Calculated properties

AgCl [P63mc]
functional: GGA-PBEsol
remark: without LO-TO splitting
ω_max(Γ): 211 cm-1
experimental value: AgCl (Fm-3m): highest zone-centre phonon = 119 cm⁻¹ (25 K, far-infrared reflection)

trigonal ordered Cd0.5Zn0.5S [#156], (0001) in-plane biaxial strain of +2%
functional: GLLB-SC
theoretical minimum direct energy gap: 2.736 eV

hexagonal LaGa2 [#191]
functional: PW91
mean atomic volume: 24 Å³/atom
experimental value: volume = 23.72 Å³/atom (293 K, diffraction)

M-type LuTaO4, pressure: 5 GPa
functional: r²SCAN
H − H(P-4m2): -175.7 meV atom⁻¹

3C-AlN
functional: GGA-PBE
remark: without LO-TO splitting
ω_max(Γ): 636 cm-1
experimental value: AlN (F-43m): highest zone-centre phonon = 646 cm⁻¹ (film, infrared spectroscopic ellipsometry)

L12 TiAl3 [Pm-3m]
functional: GGA-PBEsol
theoretical electronic band gap: 0.0 eV
experimental value: TiAl3 (phase not stated): band gap = 0 eV (metallic, no gap)

tetragonal ordered Ti0.75Zr0.25O2 [#121], in the Hf3ZrO8 lattice
functional: GGA-PBEsol
mean distance to the closest neighbouring atom: 1.937 angstrom
mean Ti-site bond distance (CN = 4): 1.934 angstrom

orthorhombic Li2TiTeO6 [#25]
functional: revPBE
theoretical electronic band gap: 0.0 eV
experimental value: Li2TiTeO6 (Pnn2): band gap = 3.67 eV

tetragonal K2BiNbO6 [#123]
functional: PET-OMat-S (machine-learned potential)
K0: 110 GPa

tetragonal Nb2Cr2CN [#99]
functional: GGA-PBEsol
lattice parameter a: 3.037 angstrom
c: 7.214 angstrom
density ρ: 7.882 g/cm3
mean distance to the closest neighbouring atom: 2.041 angstrom

Ga2PAs [P3m1]
functional: GFN1-xTB (tight binding)
mean atomic volume: 23 Å³/atom

hexagonal LaGdRu6Sn4 [#191]
functional: GGA-PBEsol
total magnetic moment per atom: 0.5 Bohr magnetons per atom

orthorhombic LaAlO3 [#74]
functional: GGA-PBE
ε(0): 29
experimental value: LaAlO3 (phase not stated): static permittivity = 23.4 (microwave substrate)

PtPbCSn [P3m1]
functional: r²SCAN
mean density of states in a window of roughly ±0.2 eV centred on EF: 0.467 states/eV per atom

orthorhombic Ge3HfO8 [#71], -1.5% [010] uniaxial strain
functional: GGA-PBE
mean atomic volume: 11 Å³/atom

tetragonal CrWFe2Ga4Ge4 [#121]
functional: r²SCAN
remark: doubtful: it includes the strain energy of another functional's geometry
formation energy from the elements: 0.0 eV per atom

monoclinic NaVO2 [#12], (001) plane strained biaxially by +1%, remaining dimensions unchanged
functional: GGA-PBEsol
mean distance to the closest neighbouring atom: 2.098 angstrom
shortest O–neighbor distance in the first coordination shell: 2.017 angstrom
largest O–ligand distance in the first coordination shell: 2.058 angstrom

ScGaSb2 [P3m1]
functional: GGA-PBEsol
theoretical electronic band gap: 0.4 eV

rhombohedral Si3C [#160], -3% [1-100] uniaxial strain
functional: Tersoff (force field)
strain-induced change in total energy: 6.355 meV atom⁻¹
σ (uniaxial, tension positive): -4.698 GPa

monoclinic Sn3CdO4 [#12]
functional: rev-vdW-DF2
mean atomic volume: 17 Å³/atom

orthorhombic Ta2O5 [#65]
functional: AM05
theoretical minimum direct energy gap: 2.758 eV
experimental value: Ta2O5 (Amm2): band gap = 4.0 eV (powder, diffuse reflectance)

orthorhombic W2MoO9 [#65]
functional: PET-MAD-S 1.6 (machine-learned potential)
shear modulus (VRH average): 110.7 GPa
aggregate Young's modulus Y (VRH): 272.0 GPa

AgPd2Sn [F-43m]
functional: GGA-PBE
mean density of states in a window of roughly ±0.2 eV centred on EF: 0.414 states/eV per atom
⟨vF⟩: 8.844 10⁵ m/s

monoclinic ordered PtGe0.125Si0.875 [#6], (010) in-plane biaxial strain of -0.75%
functional: GGA-PBEsol
mean atomic volume: 15 Å³/atom

face-centered cubic Au
functional: rSCAN
mean density of states in a window of roughly ±0.2 eV centred on EF: 0.270 states/eV per atom
⟨vF⟩: 14.27 10⁵ m/s
shear modulus (VRH average): 20.89 GPa
aggregate Young's modulus Y (VRH): 59.99 GPa
elastic constant C11: 171.7 GPa
elastic constant C12: 147.3 GPa
experimental value: shear modulus = 28 GPa (fcc, 293 K), Young's modulus = 78 GPa (isotropic), C11 = 192.5 GPa (single crystal, 300 K), C12 = 163 GPa (single crystal, 300 K)

rhombohedral RbGeI3 [R3m], +1.5% biaxial strain in the (10-10) plane
functional: GGA-PBEsol
remark: doubtful: the k-mesh, or the interpolation on it, may be too coarse
directional harmonic mean hole mass ⟨1/mh*⟩⁻¹: 0.054 m₀
strain-induced change in total energy: 1.399 meV atom⁻¹

trigonal ZrSSe [#156]
functional: LDA
formation energy from the elements: -1.5 eV per atom

Sn3SSe5 [R3], -1.5% biaxial strain in the (0001) plane
functional: PBE+D3(BJ)
CBM effective mass: 0.29 m₀

monoclinic PtPd2NiSi4 [#6], (001) in-plane biaxial strain of +1.5%
functional: SevenNet-l3i5 (machine-learned potential)
mean atomic volume: 15 Å³/atom

Cs2GeCl6 [Fm-3m]
functional: r²SCAN
mean atomic volume: 31 Å³/atom
experimental value: volume = 29.56 Å³/atom (diffraction)

LaLuO3 [P3m1], +6.75% shear strain between [0001] and [1-100]
functional: HSE06@PBE
remark: doubtful: the step to a band edge, which was taken from another method's bands, may not hold here
theoretical electronic band gap: 5.9 eV
experimental value: unstrained LaLuO3 (perovskite, Pnma): optical gap = 5.6 eV

tetragonal ordered YGa0.75Al0.25N2 [#81]
functional: PET-MAD-S 1.6 (machine-learned potential)
mean atomic volume: 14 Å³/atom